DFT results

## LaCuOS (P4/nmm)
vdW-DF2 results
a: 4.107 Å
lattice parameter c: 8.839 Å
experiment: a = 3.996, c = 8.517 Å (powder, X-ray diffraction)

## pyrite-type PtAs2
MS2 results
a: 5.957 Å
experiment: a = 5.966 Å (pyrite)